## GaInS₃ (Cm, No. 8)
GW (G0W0@PBE) results
computed minimum direct band gap: 2.189 eV
measured: GaInS3 (P61): band gap 2.73 eV (imaging spectroscopic ellipsometry)

## Ga₃P₂As (Imm2, No. 44)
PBE+SOC results
computed band gap: 1.05 eV

## ordered Al₁.₅Ga₀.₅O₃ (R3̄, No. 148)
PET-MAD-S 1.6 (machine-learned potential) results
V/N: 8.8 Å^3/atom

## BaReSbBi (I4/mmm, No. 139)
PW91 results
remark: doubtful
density of electronic states g(E) within roughly 0.2 eV on either side of the Fermi level: 0.721 states/eV per atom

## ordered ScIn₀.₅Ga₀.₅O₃ (R3, No. 146), -2.4% uniaxial strain parallel to [112̄0]
DFT-PBEsol results
elastic strain energy: 4.449 meV per atom
applied uniaxial stress (σ > 0 for tension): -4.906 GPa

## InLiSe₂ (P3m1, No. 156)
PET-MAD-S 1.6 (machine-learned potential) results
lowest zone-center optical phonon frequency (negative if imaginary): 44.13 cm^-1

## MoMg₂N₂Cl (P6̄m2, No. 187)
DFT-PBEsol results
density of electronic states g(E) within roughly 0.2 eV on either side of the Fermi level: 0.437 states/eV per atom

## ZnSr₂N₂ (I4/mmm, No. 139), (100) in-plane biaxial strain of -1%
DFT-PBEsol results
remark: doubtful
harmonic mean of the directional hole effective masses: 0.750 m0